Calculated properties

| crystal | symmetry | method | result | observed |
|---|---|---|---|---|
| (100) BePt2Li surface | Fm-3m | r²SCAN | surface formation energy 1.8 J/m² | - |
| Ga2CuAsSe2 | I-4m2 | HSE | calculated minimum direct energy gap 0.89 eV; calculated band gap with SOC 0.81 eV | - |
| LiRbO | P4/nmm | r²SCAN+rVV10 | E_f -1.5 eV per atom | - |
| cubic Mg3P2 | - | r²SCAN | average volume per atom 22 Å³/atom | volume = 21.65 Å³/atom (diffraction) |
| InCN2F | Cmmm | r²SCAN | E_f -0.8 eV per atom | - |
| Mg2Ag3SbO6 | C2/m | r²SCANh | E_f -1.6 eV per atom | - |
| Al5GaSb4As2 | P-4m2 | r²SCAN+rVV10 | magnetic moment 0.0 μB per atom | - |
| NbMgYCaO6 | P21 | r²SCAN | magnetic moment 0.0 μB per atom | - |
| α-SnSe | Pnma | HSE | calculated minimum direct energy gap 1.30 eV; calculated band gap with SOC 1.01 eV | smallest direct gap = 1.2 eV (orthorhombic, 300 K), band gap = 0.83 eV (orthorhombic Pnma layered, 295 K, near-infrared absorption spectroscopy) |
| V6RuUCu4O24 | P21/c | r²SCAN+U+rVV10 | crystallographic density D_x 5.52 g/cm³; energy above the convex hull of competing phases 59 meV per atom | - |
| Al14Mg3O24 | P-3m1 | r²SCAN | modulus of elasticity in shear 118 GPa; modulus of elasticity 293 GPa | - |
| Lu7GeNb7WO32 | P1 | r²SCANh | average volume per atom 12 Å³/atom | - |